First-principles data

Li2Ni4O5 [P-3m1] | r2SCAN+U+rVV10 | shear modulus: 99 GPa | Young's modulus: 250 GPa
NaSnP [R3m] | HSE06+D3 | theoretical band gap: 1.17 eV; vs expt.: NaSnP (P63mc): optical gap 0.95 eV (from a Tauc plot for an indirect gap, at an unstated temperature, by diffuse reflectance)